Simulation summary

Compound & Space group & System & Functional & Result & measured \\
\hline
cubic BN & - & -1.2% [110] uniaxial strain & r²SCAN & calculated E$_{gap}$ 4.90 eV & unstrained BN (cubic, F-43m): band gap = 6.17 eV (single crystal, indirect, derived from free exciton emission, cathodoluminescence) \\
monoclinic SiGe$_3$O$_8$ & C2 & +2% [100] uniaxial strain & r²SCAN & harmonic average of the effective mass of holes over crystal directions 2.767 m₀; energy relative to the unstrained structure 0.717 meV atom⁻¹; stress along the uniaxial loading direction (positive for tension) 0.808 GPa & - \\
hexagonal HfTiN$_2$ & P$\bar{6}$m2 & - & PBE & mean atomic volume 10.7 Å^3/atom & - \\
cubic MnCr$_2$O$_4$ & F$\bar{4}$3m & ε$_{biax}$ = -2% in the (001) plane & PBEsol+U & net magnetization 0.86 Bohr magnetons per atom & MnCr2O4 (Fd-3m): net moment = 0.157 μB/atom (roughly, in a non-collinear spiral order, at 5 K, from magnetisation curves, on a powder) \\
ordered Ba$_{0.5}$Sr$_{0.5}$HfO$_{3}$ & Fm-3m & (001) biaxial strain, ε = -2.4% & HSE06@PBE & calculated E$_{gap}$ 5.41 eV & - \\
trigonal CdMg$_2$As$_2$ & P$\bar{3}$m1 & - & SCAN & harmonic average of the effective mass of holes over crystal directions 0.374 m₀ & - \\
kesterite Cu2ZnSnSe4 & I-4 & - & PBE & length of lattice vector a 5.769 Å; c-axis length 11.53 Å; volumetric mass density 5.426 g/cm³; average nearest-neighbor distance ⟨d$_{NN}$⟩ 2.468 Å; d$_{min}$(Cu–first shell) 2.436 Å; longest Cu bond length in the first coordination shell 2.442 Å & a = 5.694 Å (tetragonal), density = 5.67 g/cm³ \\
CrNbTe$_4$ & - & isolated sheet, +4% equibiaxial in-plane strain & PBE & WF 4.86 eV & - \\
Ca5CdO6 & Cm & - & PBE0+D4 & calculated E$_{gap}$ 4.51 eV & - \\
tetragonal Mg$_2$PbP$_2$ & P$\bar{4}$m2 & - & PBE & volumetric mass density 4.741 g/cm³; average nearest-neighbor distance ⟨d$_{NN}$⟩ 2.714 Å; length of lattice vector a 3.769 Å; c-axis length 7.836 Å; ⟨d⟩ from the Mg site to its 5 NNs 2.711 Å & - \\
tetragonal ZnBa$_2$Ca$_2$Pd$_3$O$_8$ & P4/mmm & - & MACE-MPA-0 (machine-learned potential) & heat of formation -1.77 eV atom⁻¹ & - \\
tetragonal PbZn$_4$Se$_5$ & I4/mmm & - & MACE-MPA-0 (machine-learned potential) & min. optical phonon freq. at Γ (imag. as negative) -93.44 cm^-1 & - \\